* RhCo (P-3m1): GGA-PBEsol transverse speed of sound in a polycrystal 3.545 km/s, elastic Debye temperature 510.6 K
* Zr3CoSi3 (C2/m), neutral missing Zr atom (8-fold site), 42-atom supercell: BEEF-vdW density of states within about 0.4 eV of the Fermi level 0.583 states/eV per atom
* (101) FeCo5 surface (P4/mmm), t_film = 14.3 Å: r2SCAN meta-GGA work function 4.58 eV
* (001) Ni2SnAs surface (Pmmn), t_film = 13.0 Å: HSE06 hybrid DFT density of states within about 0.2 eV of the Fermi level 0.367 states/eV per atom
* (001) Ag2Al surface (C2/c), t_film = 4.6 Å: r2SCAN+SOC (remark: doubtful) density of states within about 0.2 eV of the Fermi level 0.371 states/eV per atom
* TlO3Cl (R3m), neutral missing Cl atom, 35-atom supercell: HSE06 hybrid DFT (remark: doubtful: the cell's symmetry or starting geometry may have kept it from a lower structure) calculated widest gap near the Fermi level 3.091 eV, calculated gap between filled and empty levels 3.091 eV, largest spin moment on one atom 0.290 μB
* Hf2Pt3S7Se3, neutral Pt antisite on the Hf site (next to 1 S and 5 Se) in a sheet, 30-atom supercell: GGA-PBEsol calculated widest gap near the Fermi level 0.854 eV, calculated gap between filled and empty levels 0.854 eV
* Nb4PtRh11 (I4/mmm): MS-B86bl (remark: doubtful: the average over energy may be far from the value at the Fermi level itself, and can even change the other way) density of states within about 0.4 eV of the Fermi level 0.537 states/eV per atom
* TaW2MoS8 (Cm): rVV10 (remark: doubtful: it relaxed to a cell whose proportions differ from the given one's by over 8%) density of states within about 0.4 eV of the Fermi level 0.270 states/eV per atom
* Cd2SiGeP2As2 (P1): r2SCAN meta-GGA calculated band gap 1.15 eV
* magnesium orthosilicate (Mg2SiO4) (Cmc21), Co atom occupying a Mg lattice site (4-fold site), 1 out of 12: HSE06 hybrid DFT (remark: doubtful: a label or description may not fit the structure that was computed) mean distance from the doped site to its 4 nearest neighbours 2.053 Å
* Ir2PdSi2 (P4/mbm): SevenNet-0 (machine-learned potential) bulk modulus 246 GPa
* RhAuSn2 (P-3m1), Fe atom occupying a Rh lattice site, 1 out of 9: GGA-PBEsol substitution energy 1.28 eV
* PtPd2Ag6 (C2/m): PET-OMat-S (machine-learned potential) shear modulus (Hill average) 36.41 GPa, Young's modulus (Hill average) 98.99 GPa, Poisson's ratio (Hill average) 0.359, longitudinal speed of sound in a polycrystal 3.789 km/s, transverse speed of sound in a polycrystal 1.776 km/s, elastic Debye temperature 232.1 K
* MnCu14Zn (Amm2), neutral missing Cu atom (site 2 of 7), 48-atom supercell: r2SCAN meta-GGA density of states within about 0.4 eV of the Fermi level 0.332 states/eV per atom, spin polarisation near the Fermi level -12.86 %, net spin moment of the cell 12.69 μB, largest spin moment on one atom 3.982 μB
* indium(III) telluride (In2Te3) (R-3c): GGA-PBEsol volume 32.0 Å³/atom; vs measured: In2Te3 (F-43m): volume 35.18 Å³/atom (diffraction)
* AgSn2Bi (Cmcm): DFT-LDA (remark: doubtful: it includes the strain energy of another functional's geometry) energy of formation 0.02 eV/atom
* ordered KI0.75Cl0.25 (Pm-3m): DFT-LDA longitudinal speed of sound in a polycrystal 2.942 km/s, transverse speed of sound in a polycrystal 1.579 km/s, elastic Debye temperature 157.2 K
* Ag3Zn3Al2 (C2/m), neutral Al antisite on the Ag site (14-fold site), 32-site supercell, all Δμ = 0 relative to the elemental phases: HSE06 hybrid DFT (remark: doubtful: it includes the strain energy of another functional's geometry) defect formation energy 0.42 eV
* MgFe4Sn6 (I-42m): r2SCAN meta-GGA net moment 0.77 μB/atom
* BiPO4 (Cmcm), (100) surface, 10.5 Å film: r2SCAN meta-GGA ionization energy 7.61 eV
* HfVSnS6 (Cm), two-dimensional crystal, layer count 2: HSEsol calculated band gap 0.97 eV
* Cs4BeP2 (R-3m), neutral Be vacancy, 28-atom cell, from the pure elements: r2SCAN meta-GGA defect formation energy 1.62 eV
* Si3C4 (Imm2): DFT-LDA density of states within about 0.4 eV of the Fermi level 0.109 states/eV per atom